DyPd15Sn4 (P4/mmm); r²SCAN; mean atomic volume: 16.2 Å³ per atom
Nd3Te4 (I-43d); r²SCAN; theoretical density: 7.16 g cm⁻³; energy relative to competing phases: 58 meV/atom; DOS at the Fermi level: 0.69 per eV per atom; vs experiment: density 7.41 g/cm³ (cubic, theoretical density)
Mg2Pt3O8 (R-3m); r²SCAN; mean atomic volume: 11.7 Å³ per atom
DyNiZn (P-62m); r²SCAN (remark: 4f moments left out); magnetization M: 0.00 μ_B/atom
hexavanadium tridecaoxide (C2/m); HSE06; theoretical density: 3.95 g cm⁻³; energy relative to competing phases: 27 meV/atom; vs experiment: density 3.91 g/cm³
Hf2Al4C5 (R-3m); r²SCAN; mean atomic volume: 11.8 Å³ per atom
Ti2Ta3W (P-1), (10-1)-oriented surface; r²SCAN; electron work function: 3.48 eV
dipotassium ditelluride (P63/mmc); HSE06; mean atomic volume: 42.7 Å³ per atom; vs experiment: volume 42.70 Å³/atom (diffraction)
Ga2GeTe (I-42d); r2SCAN+rVV10; direction-averaged CLTE at 300 K (full QHA with r2SCAN): 8.3 ×10⁻⁶ K⁻¹; fraction of the positive contribution to thermal expansion canceled by modes with negative Grüneisen parameters at 300 K (r2SCAN): 9 %
Mg3Ga2Se6 (R3); HSE06; calculated minimum direct band gap: 2.40 eV; calculated band gap with SOC: 2.33 eV
Th5Ni6 (Cmmm); r²SCAN; ΔH_f: -0.41 eV per atom
Zn5Te4S (P3m1); r2SCAN+rVV10; shear modulus: 25 GPa; Young modulus: 66 GPa
Cu6CrO8 (P-1); r²SCAN; ΔH_f: -0.97 eV per atom
Zn3(AsO4)2·4H2O (P-1), (10-1)-oriented surface; r2SCAN+rVV10; surface energy σ: 0.65 J/m^2
Sr2Sn (Fm-3m); HSE06; calculated minimum direct band gap: 0.91 eV; theoretical density: 3.79 g cm⁻³; energy relative to competing phases: 19 meV/atom; vs experiment: Sr2Sn (NiSiTi type, Pnma): density 4.29 g/cm³ (X-ray diffraction)
BaRh12B6 (R-3m); r²SCAN; ΔH_f: -0.38 eV per atom
TiSnO4 (Cmmm); r²SCAN; magnetization M: 0.00 μ_B/atom
Rb5TlSe4 (Pmmn); G₀W₀@r2SCAN (with r2SCAN's spin-orbit coupling added); calculated offset of the smallest direct gap above the band gap in G0W0 with SOC: 0.05 eV
IrSbSe4 (Pnma); vdW-DF-cx; ΔH_f: -0.20 eV per atom
LiSiBO4 (I-4); HSE06; calculated E_gap: 8.59 eV
CaBeSbH (P3m1); r²SCAN; mean atomic volume: 17.3 Å³ per atom
BiInS3 (P21/m); G₀W₀@HSE06; min. E_g^dir (G0W0, HSE06 start): 2.09 eV; smallest vertical gap relative to the band gap E_g, both from HSE06-based G₀W₀: 0.15 eV; vs experiment: BiInS3 (Pnma): band gap 1.3 eV (film, 500 nm, optical absorption)
YMnAl (Imma); r²SCAN; shear modulus: 52 GPa; Young modulus: 125 GPa
Ra2HCl2F (P4/nmm); HSE06; calculated E_gap: 4.97 eV
Hg2BeTe3 (Cmc21); r2SCAN+rVV10; magnetization M: 0.00 μ_B/atom
V2RuN (P63/mmc); r²SCAN; mean atomic volume: 11.1 Å³ per atom
AgCoF6 (P-1); r2SCAN+U+rVV10; magnetization M: 0.00 μ_B/atom
alpha-AlF3 (R-3c); AFQMC on cohesion (against r2SCAN); AFQMC correction to the cohesive energy: 0.00 eV per atom
BiRu2O6 (P-31m); r²SCAN; ΔH_f: -1.17 eV per atom
Na2O (Fm-3m), (111) surface; r²SCAN; surface energy σ: 0.42 J/m^2
Cs2HfO3 (Cmcm); r²SCAN; mean atomic volume: 21.5 Å³ per atom
L12 TiCo3 (Pm-3m); r²SCAN; compression modulus: 201 GPa